PBEsol gives the neutral O vacancy in calcite (CaCO3) (30-atom cell, from the pure elements) a formation energy of 4.96 eV.
PBE predicts that ordered ZnS0.5Se0.5 in P-4m2, tetragonal has a lattice constant a of 3.955 Å and a lattice constant c of 5.594 Å.
PBEsol predicts that an Al dopant on a Sc site in ordered Sc0.5In0.5N in R-3m, rhombohedral (1 in 7) (remark: doubtful: it includes the strain energy of another functional's geometry) has a substitution energy of 2.25 eV.
LDA predicts that a neutral Ga-on-Y antisite in ordered Y3Al0.5Ga0.5C in Fm-3m, cubic (30-atom cell, from the pure elements) (remark: doubtful: it includes the strain energy of another functional's geometry) has a formation energy of 2.10 eV.
PBE gives the (11-20) surface of ordered HgS0.5Se0.5 in P3m1, trigonal (6.4 Å film) an electron affinity of 4.33 eV.
MACE-MPA-0+D3(BJ) (machine-learned potential) predicts that Ga3B2As4Sb in R3m has a shear modulus (Hill average) of 24.55 GPa, a Young's modulus (Hill average) of 65.73 GPa, an elastic constant C11 of 89.55 GPa, an elastic constant C12 of 36.43 GPa, an elastic constant C13 of 63.27 GPa and an elastic constant C33 of 150.0 GPa.
HSEsol gives the (010) surface of Pb3S2Se in Immm, orthorhombic (12.0 Å film) a calculated band gap of 1.52 eV.
PBEsol predicts that the (110) surface of tetragonal MoB (6.6 Å film) has a work function of 4.76 eV.
PBE+D3(BJ) predicts that the neutral Zr vacancy in ZrCl3 in P6_3/mcm, hexagonal (24-atom cell) has a mean outward shift of the defect site's first shell of neighbours of 0.038 Å and a largest shift of a host atom of 0.429 Å.
LDA gives the (11-20) surface of Ti2VCN2 in P3m1, trigonal (4.4 Å film) a density of states within about 0.2 eV of the Fermi level of 0.556 states/eV per atom.
PBE gives a neutral Sb vacancy (next to 1 Al and 3 Ga) in InGa3AlSb5 in Cm (30-atom cell) a mean outward shift of the defect site's first shell of neighbours of -0.336 Å and a largest shift of a host atom of 0.675 Å.
PBE predicts that ordered Hf0.5Zr1.5Au3In3 in I-42m, tetragonal has a formation energy of -0.33 eV per atom.
GFN1-xTB (tight binding) predicts that Sn4SiGe3 in Cm has a volume of 28.0 Å³ per atom.
r2SCAN gives SrCaTiSnO6 in Pmmm, orthorhombic a volume of 12.5 Å³ per atom.
r2SCAN+D3(BJ) gives 2H-SnS2 in P-3m1 a volume of 23.0 Å³ per atom.
PBE gives orthorhombic NiGe in Pnma a lattice constant a of 5.390 Å, a lattice constant b of 3.483 Å and a lattice constant c of 5.852 Å. When NiGe (Pnma) is measured, a = 5.4, b = 3.45, c = 5.85 Å (powder, X-ray diffraction, on the paper's own axes).
PBE gives the (0001) surface of Mo3InSe3 in P6_3/m, hexagonal (11.2 Å film) a work function of 4.51 eV.
PBEsol gives W2MoGeSi5 in Cm, monoclinic a lattice constant a of 12.05 Å, a lattice constant b of 4.556 Å, a lattice constant c of 4.553 Å, a density of 9.156 g/cm³, a mean distance to the nearest neighbour of 2.593 Å and a β of the conventional cell of 100.9 °.
r2SCAN gives the (11-20) surface of ordered Hf0.25Zr0.75 in P-6m2, hexagonal (4.8 Å film) (remark: doubtful: it includes the strain energy of another functional's geometry) a surface energy of 1.77 J/m².
revPBE predicts that the (010) surface of Mg2CdO3 in Immm (6.7 Å film) has an electron affinity of 2.86 eV.
MS2 predicts that the (111) surface of Li2O in Fm-3m (13.2 Å film) (remark: doubtful: it includes the strain energy of another functional's geometry) has a surface energy of 0.62 J/m².
PET-OMat-S (machine-learned potential) gives the (11-20) surface of ordered Hf0.5Zr0.5NiSn in R3m, rhombohedral (8.5 Å film) a surface energy of 1.78 J/m².
PBE predicts that Fe substituting for W in TaW in Cmmm (12.5% Fe) has a density of states within about 0.4 eV of the Fermi level of 0.652 states/eV per atom.
PBEsol gives Si2Sb3AsO14 in P3, trigonal (remark: doubtful) a hole mass (harmonic mean over directions) of 3.509 m_e.